Simulation summary

* ordered Cs0.5K0.5YCdN2 (space group I-42m, No. 121), +1.6% biaxial strain in the (001) plane: PBEsol strain normal to the (001) plane -0.590 %
* stannic selenide (space group I-42d, No. 122), on the lattice of SnS2: HSE06 calculated band gap 2.07 eV; vs observed: unstrained SnSe2 (P-3m1): optical gap 1.21 eV (300 K, piezoreflectance)
* W5MoN6 (space group P-6m2): r²SCAN volume 10.2 Å³/atom
* Ga4AlSb5 (space group I-4): PBEsol (remark: doubtful: the gap is so narrow that the bands may be inverted) hole mass (harmonic mean over directions) 0.049 m_e
* SrPbZr2O6 (space group P4/mmm, No. 123): r²SCAN calculated smallest direct gap 3.601 eV
* ordered W0.5Mo0.5Se2, two-dimensional crystal, +1.6% biaxial strain in its plane: GFN1-xTB (tight binding) mean electron effective mass 0.53 m_e
* LaOH (space group Fddd), at 12 GPa: PBE mean electron effective mass 0.52 m_e
* In2GaAlO6 (space group R3): PBE+D3(BJ) (remark: doubtful: it includes the strain energy of another functional's geometry) formation energy -2.01 eV/atom
* Lu2GaAlO6 (space group C2/m): PBE mean electron effective mass 0.38 m_e
* AuCu3-type LaPb3, -2% biaxial strain in the (001) plane: LDA volume 27.9 Å³/atom; vs observed: unstrained LaPb3 (Pm-3m): volume 30.16 Å³/atom (diffraction)
* Li8PbO6 (space group R-3): HSE06@PBE calculated smallest direct gap 3.890 eV
* AgDyO2 (space group I4_1/amd, No. 141): SevenNet-0 (machine-learned potential) (remark: without LO-TO splitting) highest zone-center phonon frequency 400 cm-1
* ZrMnSi (space group Pnma, No. 62), spins alternating (010) planes: PBEsol volume 15.2 Å³/atom
* hafnium(IV) chloride (space group P2/c, No. 13), -0.5% uniaxial strain along [001]: PET-OMAD-S+D3(BJ) (machine-learned potential) energy relative to the unstrained cell 0.070 meV/atom, uniaxial stress, positive in tension -0.185 GPa
* ordered W0.5Mo0.5S2, two-dimensional crystal, -0.75% biaxial strain in its plane: Stillinger-Weber (force field) energy relative to the unstrained cell 1.462 meV/atom, mean in-plane stress, positive in tension -1.131 N/m
* ordered Ge1.5Si1.5N4 (space group C2, No. 5): PBEsol (remark: doubtful) hole mass (harmonic mean over directions) 1.354 m_e
* γ-gallium monoselenide (space group R3m, No. 160): PBE+D3(BJ) volume 24.4 Å³/atom; vs observed: GaSe (P63/mmc): volume 24.24 Å³/atom (diffraction)
* NaYZr2O6 (space group Amm2, No. 38), started as Cm: PBE density 4.544 g/cm³, mean distance to the nearest neighbour 2.091 Å, lattice constant a 8.283 Å, lattice constant b 5.741 Å, lattice constant c 5.999 Å, shortest distance from Zr to another atom 2.022 Å
* NbMoN2 (space group P3m1), at 2 GPa: PBE volume 12.6 Å³/atom
* Ti2AlN (space group P6_3/mmc, No. 194), -3% biaxial strain in the (0001) plane: PBEsol strain normal to the (0001) plane 1.799 %
* ordered Mg0.25Cd0.25Zn0.5O (space group Pm, No. 6): SCAN calculated smallest direct gap 1.189 eV
* Ga3AlN4 (space group P3m1), +1% biaxial strain in the (0001) plane: GFN1-xTB (tight binding) volume 13.0 Å³/atom
* GaAlO3 (space group R32): MACE-MPA-0+D3(BJ) (machine-learned potential) volume 9.2 Å³/atom
* YGa2Al3N6 (space group Cm): PBE (remark: doubtful) hole mass (harmonic mean over directions) 2.277 m_e
* VWO5 (space group I4mm, No. 107), at 7.5 GPa: PBEsol volume 15.6 Å³/atom
* orthorhombic TiNiSi (space group Pnma, No. 62), -1.5% uniaxial strain along [010]: PBE lattice constant a 6.191 Å, lattice constant b 3.609 Å, lattice constant c 7.062 Å, density 5.669 g/cm³, mean distance to the nearest neighbour 2.391 Å, shortest distance from Si to its first shell of neighbours 2.298 Å; vs observed: TiNiSi (Pnma): a = 6.139 Å (powder, Guinier X-ray diffraction, on the paper's own axes)
* SiGeC2 (space group P-6m2), -2.25% biaxial strain in the (10-10) plane, other dimensions held: GFN1-xTB (tight binding) (remark: without LO-TO splitting) highest zone-center phonon frequency 943 cm-1
* CuCdZn2O4 (space group Pm, No. 6): PBEsol volume 13.3 Å³/atom
* europium(II) titanate (space group Pm-3m, No. 221), -1% uniaxial strain along [110]: CHGNet 0.3.0 (machine-learned potential) energy relative to the unstrained cell 0.709 meV/atom, uniaxial stress, positive in tension -1.864 GPa
* GeSb2SeTe3, two-dimensional crystal, -1.2% biaxial strain in its plane: PBE calculated smallest direct gap 0.571 eV
* ordered Sc0.8In0.2N (space group R-3m, No. 166), +1.5% biaxial strain in the (0001) plane: PBEsol volume 11.7 Å³/atom
* silicon(IV) oxide (space group P6_322, No. 182), +2.4% biaxial strain in the (0001) plane: PBEsol (remark: doubtful) hole mass (harmonic mean over directions) 1.643 m_e